Computed values

Formula, Symmetry, System, experiment, Functional, Remark, Result
rutile MnF2, P42/mnm, "neutral Mn vacancy, 24-atom cell", -, AM05, "doubtful: the moment doesn't fit the electron count, so bands are partly filled on this k-mesh", net spin magnetic moment per cell 3.482 μB; maximum atom-resolved spin moment 4.010 μB
tetragonal FeTe, P4/nmm, "neutral Te vacancy, 32-atom cell, Te-rich", -, DFT (LDA), doubtful: it includes the strain energy of another functional's geometry, formation enthalpy 2.6 eV
iron palladium, R-3m, "(11-20) surface plane, thickness t = 5.4 Å", -, DFT (PBEsol), "doubtful: differences from other cells or methods may come from unequal k-meshes, smearings or other settings", maximum atom-resolved spin moment 3.014 μB
BrMoTe4, P-1, "sheet, 1-layer-thick film", -, r2SCAN+rVV10, -, computed band gap Eg 1.3 eV
6H-ZnS, P63mc, -, "a = 3.82, c = 18.71 Å (6H), density 4.099 g/cm³ (6H)", DFT (r2SCAN), -, cell parameter a 3.809 angstrom; cell parameter along the c axis 18.68 angstrom; ρ_calc 4.137 g cm⁻³; mean nearest-neighbour distance 2.333 angstrom; shortest interatomic contact 2.332 angstrom
Cd3HgTe4, Cm, -, -, DFT (PBEsol), -, atomic volume 34 A^3/atom
MgO4Zn3, P3m1, "(11-20) surface plane, thickness t = 6.6 Å", -, rigid-ion Morse (force field), -, surface energy σ 1.3 J/m^2
arsenic triselenide, C2/m, "sheet, 4-layer", "bulk As2Se3 (phase not stated): smallest direct gap 2.0 eV (single crystal, 300 K, optical absorption)", PBE+D3(BJ), -, computed Eg (direct) 0.716 eV
body-centered cubic molybdenum, -, "(001) surface plane, thickness t = 6.3 Å", -, DFT (PBE), -, "near-Fermi-level density of states (DOS, window half-width ≈ 0.2 eV) 1.318 states/eV per atom"
Ge2Sn, P3m1, "point defect In_Ge (next to 4 Ge), 1 of 16 replaced", -, DFT (r2SCAN), -, "near-Fermi-level density of states (DOS, window half-width ≈ 0.4 eV) 0.135 states/eV per atom"
Ag5Co4Sn3, P3m1, -, -, DFT (PBEsol), -, formation energy from the elements 0.2 eV/atom
FeB-type NiY, -, "(001) surface plane, thickness t = 5.4 Å", -, DFT (PBE), "doubtful: the k-mesh, or the interpolation on it, may be too coarse", "near-Fermi-level density of states (DOS, window half-width ≈ 0.2 eV) 0.581 states/eV per atom"
AlCdGaSe4, C2, -, -, hybrid DFT (HSE06), doubtful: it includes the strain energy of another functional's geometry, mixing enthalpy with respect to I-4 CdGa2Se4 and I-4 CdAl2Se4 0.365 meV atom⁻¹
ZrNiSi2, Pmn21, "(100) surface, 7.7 Å film", -, DFT (PBEsol), -, "near-Fermi-level density of states (DOS, window half-width ≈ 0.2 eV) 0.338 states/eV per atom"
BiSbSeTe2, R3m, "sheet, 3-layer", -, PBE+D4, doubtful, electron affinity 4.6 eV
Al4As5In2N, P3m1, "neutral point defect V_As (site 2 of 5), 36-site supercell, all Δμ = 0 relative to the elemental phases", -, DFT (PBE), doubtful: it includes the strain energy of another functional's geometry, formation enthalpy 3.3 eV
AlGa4P5, I-4m2, -, -, DFT (PBE), -, formation energy from the elements -0.5 eV/atom
diamond-cubic Ge, Fd-3m, "(111) surface, 9.8 Å film, hydrogen-capped", -, DFT (LDA), -, surface energy referenced to the bulk and molecular H2 0.168 J/m^2
AgBrCl3Li3, I4mm, "(100) surface plane, thickness t = 7.8 Å", -, DFT (PBE), -, computed Eg (direct) 3.334 eV
BiSSeTl, C2/m, "(100) surface plane, thickness t = 7.5 Å", -, rev-vdW-DF2, -, VBM depth below vacuum 4.5 eV
Co2PtSi6, Immm, "(001) surface plane, thickness t = 17.3 Å", -, DFT (r2SCAN), -, electron work function 5.0 eV
LaNi2P2, I4/mmm, -, -, DFT (PBE), -, formation energy from the elements -1.0 eV/atom
Ge7Si, P3m1, "neutral point defect V_Ge (site 2 of 7), 32-atom supercell", -, DFT (LDA), -, maximum atom-resolved spin moment 0.000 μB
TiVGe2Si2, C2, "(100) surface, 8.3 Å film", -, revPBE, -, "near-Fermi-level density of states (DOS, window half-width ≈ 0.2 eV) 0.635 states/eV per atom"
Bi2Ni3Sn2, C2/m, -, -, PET-OMat-S (machine-learned potential), -, incompressibility 87 GPa
NbS2Se2W, -, "neutral point defect V_Se (next to 2 Nb and 1 W) in a sheet, 36-atom supercell", -, DFT (r2SCAN), -, "near-Fermi-level density of states (DOS, window half-width ≈ 0.4 eV) 0.383 states/eV per atom"
NbO4Ti, P-421m, "neutral point defect Ti_Nb, 24-atom supercell", -, DFT (LDA), -, average outward breathing displacement of the defect's nearest neighbours -0.020 angstrom; maximum change in position of a host atom 0.074 angstrom
InTe, -, "Hg substituting for In in a sheet, 1 in 18", -, DFT (PBE), "doubtful: a missing or small moment may come from starting with too little spin, or none", net spin magnetic moment per cell 0.000 μB; maximum atom-resolved spin moment 0.000 μB
NiPdMn2, I4/mmm, -, -, PET-OMat-S (machine-learned potential), not the ground state, θD from the mean sound velocity 323.4 K
GeHSn, -, sheet, -, DFT (LDA), -, electron work function 4.5 eV
monoclinic GaAlO3, C2/m, "(100) surface, 17.5 Å film", "GaAlO3 (alloy, R-3c): band gap 6.45 eV (film, XPS energy-loss onset)", DFT (PBE), -, computed band gap Eg 3.2 eV
Bi2InSbTe6, -, "neutral point defect V_Te (site 5 of 6) in a sheet, 20-atom supercell", -, hybrid DFT (HSE06), doubtful, electron affinity 4.5 eV